First-principles data

Na3PSe4 (Pmn21); evGW0@r2SCAN; theoretical direct band gap 4.014 eV
ScAlN2 (P-4m2), at 2 GPa; r²SCAN; theoretical direct band gap 3.361 eV
Cs1 O3 Rb1 Sn2 (R-3m), at a pressure of 4.5 GPa; HSE; theoretical direct band gap 1.348 eV
scheelite SrWO4 (I41/a); HSE; theoretical direct band gap 6.068 eV
ordered Cd0.25Zn0.75Se (Pm), fixed MgZn3Se4 cell; GGA-PBEsol; theoretical direct band gap 1.002 eV; vs experimental value: Cd0.25Zn0.75Se (alloy, F-43m): band gap = 2.46 eV (film, 15 K, photoluminescence)
Lu1 Na1 O6 P2 (R3); HSE; theoretical direct band gap 2.825 eV
YSc4GaN6 (P-3m1); r2SCAN0; theoretical direct band gap 3.189 eV
Ge1 Mg1 Na2 Te4 (I-42m); SCAN; theoretical direct band gap 0.552 eV
Hg2 Se1 Te2 Zn1 (Imm2), at a pressure of 6 GPa; HSE; theoretical direct band gap 0.651 eV
B2PSb (Pmc21); r2SCAN0; theoretical direct band gap 1.946 eV
tetragonal CsAgCl2; HSE06@PBE; theoretical direct band gap 4.027 eV
Al2 Cu1 I1 Se3 (Cm), at a pressure of 8 GPa; DFT-LDA (remark: doubtful: the result may owe much to the strain of another method's geometry); theoretical direct band gap 1.284 eV
In1 N1 (F-43m), +1.2% axial strain in the [111] direction; PBEsol0; theoretical direct band gap 0.982 eV; vs experimental value: unstrained In1 N1 (zincblende, F-43m): band gap = 0.61 eV (direct)
C3 Lu2 N6 (R32); rSCAN; theoretical direct band gap 4.098 eV
ordered Rb0.5K0.5CaSb (P4mm); DD-RSH-CAM; theoretical direct band gap 2.497 eV
S3 Sc2 (Immm); GGA-PBEsol; theoretical direct band gap 1.571 eV; vs experimental value: S3 Sc2 (Fddd): band gap = 2.8 eV
Na2 P2 Si1 (Ibam); HSE; theoretical direct band gap 2.048 eV
rock salt PbSe; HSE; theoretical direct band gap 0.711 eV; vs experimental value: smallest direct gap = 0.29 eV (rocksalt, 300 K, direct)
ordered GaAs0.5Sb0.5 (Pmn21); SCAN (remark: doubtful: the gap is so narrow that the bands may be crossed or inverted); theoretical direct band gap 0.039 eV; vs experimental value: GaAs0.5Sb0.5 (alloy, F-43m): band gap = 0.81 eV
Ge1 Hf1 O4 (Cmmm), ε_biax = +3% in the (001) plane; evGW0@r2SCAN; theoretical direct band gap 3.751 eV
Co1 H6 Lu1 (R-3m), (0001)-plane biaxial strain: +2.25%, cell clamped out of plane; WC; theoretical direct band gap 1.871 eV
Se5 Sn1 Zn4 (I-4); AM05; theoretical direct band gap 1.616 eV
F6 Rh1 Tl1 (R-3); HSE; theoretical direct band gap 2.934 eV; G_Hill 22.18 GPa; polycrystalline Young's modulus (Hill) 53.29 GPa; elastic stiffness c11 50.97 GPa; elastic stiffness c12 2.08 GPa; elastic stiffness c13 29.85 GPa
In1 N3 Sc2 (I4/mmm), at a pressure of 10 GPa; DFT-LDA; theoretical direct band gap 0.410 eV
CsN3 (R-3m); HSE; theoretical direct band gap 5.224 eV
Lu2Ge2O7 (Fd-3m), on the lattice of Lu2Si2O7; r2SCAN+rVV10; theoretical direct band gap 5.578 eV
GeSnS3Se (Pm); GW (G₀W₀@HSE06); theoretical direct band gap 1.723 eV
Al4P2AsSb (Amm2), -1.5% biaxial strain in the (001) plane; M06-2X; theoretical direct band gap 3.427 eV
ordered BeHgS0.5Te1.5 (Pmm2); GW (G₀W₀@PBE); theoretical direct band gap 0.653 eV
As1 Ba1 In1 O6 Sr1 (F-43m); QSGW; theoretical direct band gap 3.200 eV
Al3 C3 Y1 (P63/mmc), fixed ScAl3C3 cell; HSE; theoretical direct band gap 1.572 eV
palmierite-type Ba3Nb2O8 (R-3m), -1.6% biaxial strain in the (0001) plane; GLLB-SC; theoretical direct band gap 7.944 eV